First-principles data

Calculations on tetragonal Ru₅Ag₂ (I4/mmm) with GGA-PBEsol yield an elastic stiffness coefficient c33 of 310.3 GPa, an elastic stiffness coefficient c44 of 110.8 GPa, a ν (Hill average) of 0.289, an aggregate compressional wave velocity V_P of 5.658 km s⁻¹, a transverse acoustic velocity v_T in polycrystalline form of 3.081 km s⁻¹ and a θ_D^el of 421.6 K.
Calculations on tetragonal Sc₃PTe₂ (I4/mmm) with GGA-PBEsol yield an elastic stiffness coefficient c33 of 99.33 GPa, an elastic stiffness coefficient c44 of 31.96 GPa, a ν (Hill average) of 0.254, an aggregate compressional wave velocity V_P of 4.950 km s⁻¹, a transverse acoustic velocity v_T in polycrystalline form of 2.843 km s⁻¹ and a θ_D^el of 333.3 K.
With HSE, we obtain for SrPtSi3 (I4mm) an elastic stiffness coefficient c33 of 199.0 GPa, an elastic stiffness coefficient c44 of 71.61 GPa, a ν (Hill average) of 0.254, an aggregate compressional wave velocity V_P of 5.402 km s⁻¹, a transverse acoustic velocity v_T in polycrystalline form of 3.104 km s⁻¹ and a θ_D^el of 389.0 K. In the lab, SrPtSi3 (I4mm) shows a Debye temperature of 343 K (polycrystal, calorimetric, low-temperature heat capacity).
With GGA-PBEsol, we obtain for tetragonal GaSc₂YC (P4/mmm) an elastic stiffness coefficient c33 of 226.8 GPa, an elastic stiffness coefficient c44 of 67.17 GPa, a ν (Hill average) of 0.182, an aggregate compressional wave velocity V_P of 6.713 km s⁻¹, a transverse acoustic velocity v_T in polycrystalline form of 4.185 km s⁻¹ and a θ_D^el of 514.3 K.
Calculations on tetragonal Ga₃In₂As₄P (I-4m2) with GGA-PBEsol yield an elastic stiffness coefficient c33 of 99.44 GPa, an elastic stiffness coefficient c44 of 46.39 GPa, a ν (Hill average) of 0.265, a H_V (empirical estimate) of 5.466 GPa, an aggregate compressional wave velocity V_P of 4.634 km s⁻¹ and a transverse acoustic velocity v_T in polycrystalline form of 2.622 km s⁻¹.
Calculations on SnZrBr6 (R-3) with HSEsol yield an elastic stiffness coefficient c33 of 32.94 GPa, an elastic stiffness coefficient c44 of 15.82 GPa, a ν (Hill average) of 0.245, an aggregate compressional wave velocity V_P of 2.642 km s⁻¹, a transverse acoustic velocity v_T in polycrystalline form of 1.535 km s⁻¹ and a θ_D^el of 160.4 K.
Calculations on trigonal Zn₂AgPd₂Ca (P-3m1) with BEEF-vdW yield an elastic stiffness coefficient c33 of 61.53 GPa, an elastic stiffness coefficient c44 of 21.20 GPa, a ν (Hill average) of 0.324, an aggregate compressional wave velocity V_P of 3.603 km s⁻¹, a transverse acoustic velocity v_T in polycrystalline form of 1.839 km s⁻¹ and a θ_D^el of 228.9 K.
With GGA-PBEsol, we obtain for YScIn (P4/nmm) an elastic stiffness coefficient c33 of 119.6 GPa, an elastic stiffness coefficient c44 of 26.19 GPa, a polarization-averaged intraband plasma energy of 2.263 eV, an ab-plane unscreened plasma frequency of 2.456 eV, an unscreened plasma frequency along c of 1.814 eV and an orientation-averaged ρλ product of 20.56 10⁻¹⁶ Ω m².
With HSE, we obtain for Ti2CO (R3m) an elastic stiffness coefficient c33 of 560.6 GPa, an elastic stiffness coefficient c44 of 110.6 GPa, a ν (Hill average) of 0.237, an aggregate compressional wave velocity V_P of 9.374 km s⁻¹, a transverse acoustic velocity v_T in polycrystalline form of 5.500 km s⁻¹ and a θ_D^el of 845.6 K.
With GGA-PBEsol, we obtain for RbZnBi (P-6m2) an elastic stiffness coefficient c33 of 30.60 GPa, an elastic stiffness coefficient c44 of 8.78 GPa, a ν (Hill average) of 0.245, an aggregate compressional wave velocity V_P of 2.739 km s⁻¹, a transverse acoustic velocity v_T in polycrystalline form of 1.591 km s⁻¹ and a θ_D^el of 160.1 K.
With HSE06+D3(BJ), we obtain for NbTiSSe3 (P3m1) an elastic stiffness coefficient c33 of 69.62 GPa, an elastic stiffness coefficient c44 of 12.77 GPa and a ν (Hill average) of 0.270.
Calculations on tetragonal InCu₂CaS₄ (I-42m) with HSE yield an elastic stiffness coefficient c33 of 77.68 GPa, an elastic stiffness coefficient c44 of 18.37 GPa, a ν (Hill average) of 0.326, an aggregate compressional wave velocity V_P of 4.736 km s⁻¹, a transverse acoustic velocity v_T in polycrystalline form of 2.406 km s⁻¹ and a θ_D^el of 295.6 K.
With rVV10, we obtain for tetragonal V₃Te₂ (I4/mmm) an elastic stiffness coefficient c33 of 68.39 GPa, an elastic stiffness coefficient c44 of 9.73 GPa and a ν (Hill average) of 0.307.
Calculations on MgLuCu3Ag (R3m) with GGA-PBEsol yield an elastic stiffness coefficient c33 of 178.8 GPa, an elastic stiffness coefficient c44 of 44.70 GPa, a ν (Hill average) of 0.301, an aggregate compressional wave velocity V_P of 4.435 km s⁻¹, a transverse acoustic velocity v_T in polycrystalline form of 2.364 km s⁻¹ and a θ_D^el of 313.7 K.
With GGA-PBEsol, we obtain for tetragonal NiRh₂InC (P4/mmm) an elastic stiffness coefficient c33 of 326.5 GPa, an elastic stiffness coefficient c44 of 42.62 GPa, a ν (Hill average) of 0.366, an aggregate compressional wave velocity V_P of 5.615 km s⁻¹, a transverse acoustic velocity v_T in polycrystalline form of 2.582 km s⁻¹ and a θ_D^el of 371.2 K.
With GGA-PBEsol, we obtain for tetragonal Ga₂La₄O (I4/mmm) an elastic stiffness coefficient c33 of 75.73 GPa, an elastic stiffness coefficient c44 of 9.06 GPa, a ν (Hill average) of 0.354, an aggregate compressional wave velocity V_P of 3.705 km s⁻¹, a transverse acoustic velocity v_T in polycrystalline form of 1.761 km s⁻¹ and a θ_D^el of 197.9 K.
Calculations on hexagonal PtRhTa (P6₃/mmc) with HSE yield an elastic stiffness coefficient c33 of 489.6 GPa, an elastic stiffness coefficient c44 of 41.02 GPa, a ν (Hill average) of 0.383, an aggregate compressional wave velocity V_P of 4.647 km s⁻¹, a transverse acoustic velocity v_T in polycrystalline form of 2.027 km s⁻¹ and a θ_D^el of 272.7 K.
Calculations on hexagonal Mo₂YB₆ (P6/mmm) with GGA-PBEsol yield an elastic stiffness coefficient c33 of 339.2 GPa, an elastic stiffness coefficient c44 of 189.3 GPa, a ν (Hill average) of 0.232, an aggregate compressional wave velocity V_P of 8.514 km s⁻¹, a transverse acoustic velocity v_T in polycrystalline form of 5.030 km s⁻¹ and a θ_D^el of 784.8 K.
Calculations on tetragonal ZnPdZr₄ (P4/mmm) with GGA-PBEsol yield an elastic stiffness coefficient c33 of 134.7 GPa, an elastic stiffness coefficient c44 of 75.41 GPa, a polarization-averaged intraband plasma energy of 3.909 eV, an ab-plane unscreened plasma frequency of 4.259 eV, an unscreened plasma frequency along c of 3.090 eV and an orientation-averaged ρλ product of 13.86 10⁻¹⁶ Ω m².
Calculations on tetragonal Rh₃Nb₂Mg (P4/mmm) with GGA-PBEsol yield an elastic stiffness coefficient c33 of 242.9 GPa, an elastic stiffness coefficient c44 of 95.79 GPa, a polarization-averaged intraband plasma energy of 5.798 eV, an ab-plane unscreened plasma frequency of 6.148 eV, an unscreened plasma frequency along c of 5.026 eV and an orientation-averaged ρλ product of 7.772 10⁻¹⁶ Ω m².
Calculations on tetragonal Al₂MgSe₄ (I-4) with HSE yield an elastic stiffness coefficient c33 of 52.32 GPa, an elastic stiffness coefficient c44 of 31.30 GPa, a ν (Hill average) of 0.262, an aggregate compressional wave velocity V_P of 4.192 km s⁻¹, a transverse acoustic velocity v_T in polycrystalline form of 2.381 km s⁻¹ and a θ_D^el of 267.5 K.
With GGA-PBEsol, we obtain for KAgHfF6 (P312) an elastic stiffness coefficient c33 of 19.43 GPa, an elastic stiffness coefficient c44 of 10.10 GPa, a ν (Hill average) of 0.343, an aggregate compressional wave velocity V_P of 2.717 km s⁻¹, a transverse acoustic velocity v_T in polycrystalline form of 1.328 km s⁻¹ and a θ_D^el of 167.8 K.
Calculations on tetragonal Ir₃Ti₂Sr (P4/mmm) with GGA-PBEsol yield an elastic stiffness coefficient c33 of 276.2 GPa, an elastic stiffness coefficient c44 of 57.37 GPa, a ν (Hill average) of 0.299, an aggregate compressional wave velocity V_P of 4.378 km s⁻¹, a transverse acoustic velocity v_T in polycrystalline form of 2.344 km s⁻¹ and a θ_D^el of 303.6 K.
Calculations on trigonal MoTaSSe₃ (P3m1) with rVV10 yield an elastic stiffness coefficient c33 of 57.38 GPa, an elastic stiffness coefficient c44 of 9.61 GPa and a ν (Hill average) of 0.277.
With GGA-PBEsol, we obtain for rhombohedral CoRu₄Mo (R3) an elastic stiffness coefficient c33 of 588.9 GPa, an elastic stiffness coefficient c44 of 161.4 GPa, a ν (Hill average) of 0.280, an aggregate compressional wave velocity V_P of 6.787 km s⁻¹, a transverse acoustic velocity v_T in polycrystalline form of 3.752 km s⁻¹ and a θ_D^el of 527.5 K.
With HSEsol, we obtain for MgLaCo2P2 (P-3m1) an elastic stiffness coefficient c33 of 242.8 GPa, an elastic stiffness coefficient c44 of 86.01 GPa, a ν (Hill average) of 0.255, an aggregate compressional wave velocity V_P of 6.206 km s⁻¹, a transverse acoustic velocity v_T in polycrystalline form of 3.561 km s⁻¹ and a θ_D^el of 477.1 K.
With HSE, we obtain for RbAlC2O6 (R-3) an elastic stiffness coefficient c33 of 63.79 GPa, an elastic stiffness coefficient c44 of 18.66 GPa, a ν (Hill average) of 0.262, an aggregate compressional wave velocity V_P of 5.960 km s⁻¹, a transverse acoustic velocity v_T in polycrystalline form of 3.383 km s⁻¹ and a θ_D^el of 485.1 K.
With GGA-PBEsol, we obtain for trigonal AlInBSb₃ (P3m1) an elastic stiffness coefficient c33 of 132.1 GPa, an elastic stiffness coefficient c44 of 25.17 GPa, a ν (Hill average) of 0.289, a H_V (empirical estimate) of 4.142 GPa, an aggregate compressional wave velocity V_P of 4.172 km s⁻¹ and a transverse acoustic velocity v_T in polycrystalline form of 2.271 km s⁻¹.
With GGA-PBEsol, we obtain for tetragonal Al₂In₂SbAs₃ (P-4m2) an elastic stiffness coefficient c33 of 81.81 GPa, an elastic stiffness coefficient c44 of 35.88 GPa, a ν (Hill average) of 0.290, a H_V (empirical estimate) of 4.389 GPa, an aggregate compressional wave velocity V_P of 4.488 km s⁻¹ and a transverse acoustic velocity v_T in polycrystalline form of 2.441 km s⁻¹.
Calculations on CsRbCd2P2 (P4mm) with PBEsol0+SOC yield an elastic stiffness coefficient c33 of 28.79 GPa, an elastic stiffness coefficient c44 of 11.82 GPa, a ν (Hill average) of 0.230, an aggregate compressional wave velocity V_P of 3.099 km s⁻¹, a transverse acoustic velocity v_T in polycrystalline form of 1.835 km s⁻¹ and a θ_D^el of 199.9 K.
With GGA-PBEsol, we obtain for Sr2LaNbO6 (R-3) an elastic stiffness coefficient c33 of 181.0 GPa, an elastic stiffness coefficient c44 of 37.68 GPa, a ν (Hill average) of 0.332, an aggregate compressional wave velocity V_P of 5.809 km s⁻¹, a transverse acoustic velocity v_T in polycrystalline form of 2.911 km s⁻¹ and a θ_D^el of 394.4 K.
With GGA-PBEsol, we obtain for tetragonal Ca₂OTe (P4/nmm) an elastic stiffness coefficient c33 of 105.4 GPa, an elastic stiffness coefficient c44 of 20.03 GPa and a ν (Hill average) of 0.339.